crystal & space group & case & functional & volume [Å³ per atom] & measured \\
\hline
RaSnF6 & R-3, no. 148 & - & PET-MAD-S 1.6 (machine-learned potential) & 15.4 & - \\
Ba2SeS & P4/mmm, no. 123 & - & MACE-MPA-0 (machine-learned potential) & 35.5 & - \\
orthorhombic ruthenium diboride & - & +1% biaxial strain in the (100) plane & vdW-DF-cx & 9.1 & unstrained RuB2 (Pmmn): volume = 8.97 Å³/atom (diffraction) \\
NbRu2Mo3 & Amm2, no. 38 & - & r2SCAN+SOC & 15.4 & - \\
W2Ni & I4/mcm, no. 140 & - & MACE-MPA-0 (machine-learned potential) & 14.1 & - \\
ScGe2SbSeS4 & Cm, no. 8 & - & DFT-PBEsol & 22.1 & - \\
Mg2TiO4 (magnesium orthotitanate) & P-3m1, no. 164 & - & SevenNet-l3i5 (machine-learned potential) & 11.6 & - \\
Be2Zn4Se2Te3S & Cm, no. 8 & - & DFT-PBEsol & 22.5 & - \\
MgZnNa2F6 & Fm-3m & - & DFT (r2SCAN) & 12.2 & - \\
LiHfRhSn & F-43m, no. 216 & - & hybrid DFT (HSE06) & 16.2 & - \\
YP5 (yttrium pentaphosphide) & P2_1/m, no. 11 & +1.6% uniaxial strain along [010] & MACE-MPA-0 (machine-learned potential) & 20.9 & - \\
BaSrCa2Zn & P4/mmm & - & PET-OMat-S (machine-learned potential) & 44.6 & - \\
famatinite-type Cu3AsSe4 & - & +0.8% uniaxial strain along [001] & hybrid DFT (HSE06) & 21.7 & - \\
Y6Ge3SeS2 & C2/m & - & HISS & 24.1 & - \\
V2TaNbC4 & P2/m, no. 10 & - & DFT-PBEsol & 9.9 & - \\
Cu3Ni & Pmm2 & - & MS-PBEl & 11.1 & - \\
MgScCu4 & F-43m, no. 216 & -1% uniaxial strain along [111] & SevenNet-l3i5 (machine-learned potential) & 14.6 & - \\
SnGe5S2Te4 & Cm & +1% uniaxial strain along [100] & PET-MAD-S 1.6 (machine-learned potential) & 27.1 & - \\
gamma''-NbNi3 & - & - & SG4 & 11.9 & volume = 12.14 Å³/atom (diffraction) \\
Zr3RuCd2 & P4/mmm, no. 123 & - & vdW-DF & 21.1 & - \\
SrAuAs & P6_3/mmc, no. 194 & - & N12 & 24.1 & - \\
Sc2O2S (scandium oxysulfide) & P-3m1, no. 164 & -1.5% biaxial strain in the (0001) plane & MACE-MPA-0+D3(BJ) (machine-learned potential) & 13.1 & unstrained Sc2O2S (P63/mmc): volume = 13.43 Å³/atom (diffraction) \\
Ga2PBi & P-4m2 & - & PET-OMAD-S (machine-learned potential) & 25.3 & - \\
GaB3P2Sb2 & Cmm2, no. 35 & - & PET-OMAD-S (machine-learned potential) & 16.5 & - \\